{"compound": "La2InSi", "space_group": "Fm-3m", "method": "N12-SX", "calculated energy gap [eV]": 0.0}
{"compound": "RbLiCdS2", "space_group": "I-4m2", "method": "PET-OMat-S (machine-learned potential)", "Hill shear modulus [GPa]": 11.08, "VRH Young's modulus [GPa]": 29.02, "elastic stiffness coefficient c11 [GPa]": 58.37, "elastic stiffness coefficient c12 [GPa]": 9.80, "elastic stiffness coefficient c13 [GPa]": 12.80, "elastic stiffness coefficient c33 [GPa]": 42.82}
{"compound": "KLiBeTe2", "space_group": "P3m1", "method": "DFT (PBEsol)", "electron band mass [m_e]": 0.20}
{"compound": "Mg2CuAlSe4", "space_group": "I-42m", "system": "-1.5% biaxial strain in the (100) plane", "method": "DFT (r2SCAN)", "strain energy Es [meV atom⁻¹]": 2.156, "mean biaxial stress (tension positive) [GPa]": -0.976}
{"compound": "WMo3SSe7", "space_group": "P3m1", "method": "GFN1-xTB (tight binding)", "remark": "doubtful: it relaxed to a cell whose proportions differ from the given one's by over 8%", "atomic volume [A^3/atom]": 19}
{"compound": "BaZnGe", "space_group": "P63/mmc", "method": "PET-MAD-S 1.6 (machine-learned potential)", "remark": "without LO-TO splitting", "highest Γ-point phonon frequency [cm-1]": 192}
{"compound": "Ba4SbICl4", "space_group": "Cm", "system": "+1.5% uniaxial strain along [010]", "method": "TPSSh", "calculated energy gap [eV]": 2.4}
{"compound": "HfZrCTe", "space_group": "P63mc", "method": "DFT (PBEsol)", "elastic stiffness coefficient c33 [GPa]": 286.5, "elastic stiffness coefficient c44 [GPa]": 124.1, "νH": 0.222, "longitudinal sound speed in the polycrystalline material [km s⁻¹]": 5.446, "shear sound speed (polycrystalline) [km s⁻¹]": 3.256, "elastic Debye temperature θD [K]": 414.4}
{"compound": "InTe", "space_group": "C2/m", "method": "GW (G0W0@r2SCAN)", "calculated energy gap [eV]": 1.1, "experimental value": "InTe (I4/mcm): band gap = 0.22 eV (polycrystal, optical absorption)"}
{"compound": "Li2TlNO4", "space_group": "I-42m", "method": "DFT (PBEsol)", "static dielectric constant κ": 16}
{"compound": "FrBiN2", "space_group": "Fd-3m", "method": "hybrid DFT (HSE06)", "calculated energy gap [eV]": 0.0}
{"compound": "Sr3PtO4", "space_group": "I4/mmm", "method": "SOGGA11", "mh* (harmonic average over directions) [m_e]": 2.279, "elastic stiffness coefficient c11 [GPa]": 209.0, "elastic stiffness coefficient c12 [GPa]": 100.5, "elastic stiffness coefficient c13 [GPa]": 8.48, "elastic stiffness coefficient c33 [GPa]": 110.6}
{"compound": "PbHgS2", "space_group": "Amm2", "method": "SCAN+rVV10", "electronic density of states near the Fermi level (within about 0.2 eV) [states/eV per atom]": 0.367, "average Fermi velocity [10⁵ m/s]": 3.538}
{"compound": "Sr2Ge", "space_group": "Fm-3m", "system": "-0.5% uniaxial strain along [111]", "method": "DFT (r2SCAN)", "strain energy Es [meV atom⁻¹]": 0.143, "stress along the uniaxial loading direction (positive for tension) [GPa]": -0.188}
{"compound": "δ-Pd2Al3", "system": "(11-20)-plane biaxial strain: +2%", "method": "PET-OMat-S (machine-learned potential)", "atomic volume [A^3/atom]": 17}
{"compound": "NaAcSbH", "space_group": "P-6m2", "method": "M05", "calculated energy gap [eV]": 1.5}
{"compound": "Cs2RbInF4", "space_group": "P2/m", "method": "vdW-DF2", "Hill shear modulus [GPa]": 10.90, "VRH Young's modulus [GPa]": 28.91, "νH": 0.326, "longitudinal sound speed in the polycrystalline material [km s⁻¹]": 3.123, "shear sound speed (polycrystalline) [km s⁻¹]": 1.586}
{"compound": "MoN", "space_group": "R3m", "method": "r2SCAN+SOC", "electronic density of states near the Fermi level (within about 0.2 eV) [states/eV per atom]": 0.373, "average Fermi velocity [10⁵ m/s]": 6.582}
{"compound": "CaCo2Ge2", "space_group": "I4/mmm", "method": "hybrid DFT (HSE06)", "remark": "without LO-TO splitting", "highest Γ-point phonon frequency [cm-1]": 315}
{"compound": "CsCuSe", "space_group": "Cmcm", "method": "MACE-MPA-0+D3(BJ) (machine-learned potential)", "E_form [eV atom⁻¹]": -0.7}
{"compound": "CaMgAsN3", "space_group": "P21", "method": "PBEsol+D3(BJ)", "remark": "doubtful: it includes the strain energy of another functional's geometry", "enthalpy of mixing ΔH_mix from the Cmc21 end members Mg2AsN3 and Ca2AsN3 [meV atom⁻¹]": -1.955}
{"compound": "In2AlP2Sb", "space_group": "P-3m1", "method": "PET-MAD-S 1.6 (machine-learned potential)", "Hill shear modulus [GPa]": 25.01, "VRH Young's modulus [GPa]": 67.10, "elastic stiffness coefficient c11 [GPa]": 117.2, "elastic stiffness coefficient c12 [GPa]": 56.70, "elastic stiffness coefficient c13 [GPa]": 51.05, "elastic stiffness coefficient c33 [GPa]": 90.53}
{"compound": "YNiO3", "space_group": "R-3c", "system": "on the lattice of LaNiO3", "method": "DFT (r2SCAN)", "electronic density of states near the Fermi level (within about 0.2 eV) [states/eV per atom]": 0.124, "spin polarization near EF [%]": 100, "largest local spin magnetic moment μ_spin [Bohr magnetons]": 1.002, "experimental value": "unstrained YNiO3 (phase not stated): ordered moment = 1.4 μB (for Ni, Ni2+ site, expanded octahedra, neutron diffraction)"}
{"compound": "Mo2ReSSe5", "space_group": "Cm", "system": "(001)-plane biaxial strain: -1.6%", "method": "r2SCAN+D3(BJ)", "remark": "without LO-TO splitting", "highest Γ-point phonon frequency [cm-1]": 391}
{"compound": "Ga3Al2AsSb4", "space_group": "Imm2", "system": "+0.75% axial strain in the [010] direction", "method": "hybrid DFT (HSE06)", "a-axis length [Å]": 4.284, "b [Å]": 4.321, "unit-cell edge length c [Å]": 30.16, "density [g cm⁻³]": 4.909, "average distance from each atom to its closest neighbor [Å]": 2.613, "d_min(As–first shell) [Å]": 2.523}
{"compound": "Sr3CaBr8", "space_group": "I4/mmm", "system": "-1.5% axial strain in the [001] direction", "method": "B1WC", "calculated minimum direct band gap [eV]": 5.048}
{"compound": "BaSb2O4", "space_group": "R-3m", "method": "rVV10", "atomic volume [A^3/atom]": 20}
{"compound": "HgCdS2", "space_group": "Cm", "method": "hybrid DFT (HSE06)", "calculated energy gap [eV]": 1.2}
{"compound": "CaZnPH", "space_group": "R-3m", "method": "PBEsol+D3(BJ)", "atomic volume [A^3/atom]": 16}
{"compound": "Pb2Sn2SeSTe2", "space_group": "Pm", "method": "hybrid DFT (HSE06)", "remark": "without LO-TO splitting", "highest Γ-point phonon frequency [cm-1]": 178}
{"compound": "Ca4SeS5", "space_group": "Cm", "system": "in the unit cell of Ba4SeS5", "method": "DFT (LDA)", "remark": "doubtful: a control may not isolate what it is meant to, or may not be quite as described", "calculated minimum direct band gap [eV]": 1.829}
{"compound": "Bi2InTe4Cl", "space_group": "C2/m", "method": "DFT (PBEsol)", "average distance between Te and its 3 nearest neighbours [Å]": 2.989}